Computed values

[PBEsol] Mg3Cd3Se2Te4 (P3m1): hole effective mass (harmonic mean over directions) = 0.288 m_0
[rMS-RPBEl] ScPS4 (P-1), -0.75% biaxial strain in the (001) plane: hole effective mass (harmonic mean over directions) = 1.267 m_0
[r2SCAN] sulfur (C2/c, no. 15), under +3% shear between [010] and [001]: hole effective mass (harmonic mean over directions) = 0.595 m_0
[WC] PbCo2F6 (lead cobalt fluoride) (P-31m, no. 162) (remark: doubtful: the gap is so narrow that the bands may be inverted): hole effective mass (harmonic mean over directions) = 4.008 m_0
[r2SCAN] In3Al2P3As2 (R3m), -2.4% biaxial strain in the (0001) plane: hole effective mass (harmonic mean over directions) = 0.238 m_0, strain-induced change in total energy = 14.12 meV/atom, ⟨σ∥⟩ (tension positive) = -3.952 GPa
[v2-sregTM] K2CAs2 (I4/mmm, no. 139): hole effective mass (harmonic mean over directions) = 0.668 m_0
[r2SCAN] nickel orthosilicate spinel: hole effective mass (harmonic mean over directions) = 1.354 m_0, maximum atom-resolved spin moment = 1.664 μ_B; vs lab value: Ni2SiO4 (Pnma): ordered moment 2.08 μB (for Ni, 2 K, neutron powder diffraction)
[PBEsol] Zn6S2Te3Se (P1, no. 1), P = 1 GPa: hole effective mass (harmonic mean over directions) = 0.261 m_0